Computed values

| compound | symmetry | method | result | lab value |
|---|---|---|---|---|
| CuPS3 | P42/mnm, No. 136 | hybrid DFT (HSE06) | computed minimum direct energy gap 2.40 eV | band gap = 2.2 eV (298 K, UV-vis diffuse reflectance) |
| HgLiNaO2 | P4/nmm, No. 129 | hybrid DFT (HSE06) | computed minimum direct energy gap 3.74 eV; density ρ 5.85 g/cc | - |